First-principles data

crystal  symmetry  system  theory  remark  result  lab value
Mg2SnZn3S3Se3  P31m, No. 157  arsenic-on-selenium substitution, 1 in 9  PBE+D3(BJ)  doubtful  net spin moment of the cell 0.500 μB; largest spin moment on one atom 0.131 μB  -
Si3Ge  P-4m2, No. 115  -  GFN1-xTB (tight binding)  -  highest zone-centre vibration of the computed cell 435.5 cm⁻¹; energy of mixing from Si and Ge in the Fd-3m structure -72.22 meV/atom  -
HfZrSe4  P-3m1  -  PBE+D3(BJ)  -  lattice constant a 3.734 Å; lattice constant c 12.10 Å  -
Mg3P2  P-3m1, No. 164  (11-20) face, 8.3 Å film  PBE0@PBE  -  computed band gap 2.27 eV  bulk Mg3P2 (Ia-3): band gap 1.6 eV (approximate value)
Ge2SeTe  Cm  -  PET-OMat-S (machine-learned potential)  -  bulk modulus 33 GPa  Ge2SeTe (alloy, R3m): bulk modulus 43 GPa (synchrotron powder XRD in a diamond anvil cell)
SnPtS2Se2  Pm  sheet, 2 layers  PBE+D3(BJ)  doubtful  electron affinity 4.43 eV  -
WMoN2  Imm2  (100) surface, 5.7 Å film  rev-vdW-DF2  -  work function 4.65 eV  -
Ca3GeS  Imma, No. 74  -  MACE-MPA-0 (machine-learned potential)  -  volume 28.8 Å³ per atom  -
inverse Heusler Mn2RuSi  F-43m  (110) surface, 4.1 Å film  PBEsol  -  work function 4.40 eV  -
CdCoF4  Cmmm, No. 65  (0 1 0) face, 6.9 Å film  PBEsol  -  mean distance to the nearest neighbour 2.067 Å; distance between the film's outermost nuclei 6.299 Å; shortest distance between two atoms 1.971 Å  -
AgCuAl  P3m1, No. 156  -  PET-MAD-S 1.6 (machine-learned potential)  -  energy of formation 0.01 eV per atom  -
Pt2NiCu9  P4/mmm, No. 123  manganese-on-copper substitution (site 1 of 4), 5.56% Mn  PBE  -  density of states within about 0.4 eV of the Fermi level 0.404 states/eV per atom; spin polarisation near the Fermi level -1.99 %; net spin moment of the cell 4.307 μB; largest spin moment on one atom 3.577 μB  -